Simulation summary

1. Sc4Co4Ge7 (space group I4/mmm): r²SCAN volume 15.1 Å³ per atom
2. AlFe3Ni4Cu8S16 (space group P-4): r²SCAN decomposition energy ΔEd (compound minus competing phases) 31 meV atom⁻¹, cohesion energy 4.07 eV/atom, D(EF) 0.48 per eV per atom
3. monoclinic AgO, (111)-oriented surface: r²SCAN surface energy γ 0.82 J m-2
4. W3TaB4 (space group Pm): PBEsol bulk modulus K 344 GPa [measured: Ta0.25W0.75B (alloy, Cmcm): bulk modulus = 340 GPa (radial X-ray diffraction in a diamond-anvil cell)]
5. VMo2B4 (space group Immm), (101) surface: r²SCAN surface energy γ 2.61 J m-2
6. In15PtO24 (space group P2): HSE06 formation energy from the elements -1.53 eV/atom
7. Cs6WO4TeF2 (space group F-43m): r²SCAN+rVV10 volume 30.6 Å³ per atom
8. SnTi3N2 (space group P63/mmc): r²SCAN bulk modulus K 182 GPa
9. Pd3Nb (space group P63/mmc), (0001)-oriented surface: PBEsol WF 4.93 eV
10. ordered Mg0.7Zn0.3O (space group Pmmn): DD-r²SCANH with spin-orbit coupling calculated band gap Eg 6.12 eV
11. TiHf2MgN4 (space group P-3m1): r²SCAN net magnetization 0.00 μB/atom
12. In2Sr2S3 (space group I213), neutral vacancy on the S sublattice (V_S): r²SCAN+rVV10 net magnetic moment of the vacancy supercell relative to the pristine supercell 0.00 μB
13. Cu3RbSe2 (space group P-3m1): r²SCAN shear modulus G 10 GPa, Young's modulus 26 GPa
14. Hf5Sc5C2N8 (space group R-3m): r²SCAN D_calc 8.92 g/cm³, decomposition energy ΔEd (compound minus competing phases) 14 meV atom⁻¹, cohesion energy 7.21 eV/atom, D(EF) 0.16 per eV per atom
15. Ti3Sm2O9 (space group P-3c1): HSE06 (remark: 4f levels left out) calculated smallest direct band-gap energy Eg,dir 3.94 eV
16. Al3Ti (space group R-3m): r²SCAN volume 16.4 Å³ per atom